We ran r2SCAN+D3(BJ) on 3R-WS2 [R3m] (biaxial ε_∥ = +3%, (0001) plane) and found that its cell volume per atom is 18.8 A^3/atom. Experimentally, unstrained WS2 (R3m) has a volume of 17.74 Å³/atom (diffraction).
When Cu2CdSiS3Se [Cm] is calculated with r2SCAN, the CBM effective mass is 0.19 mₑ.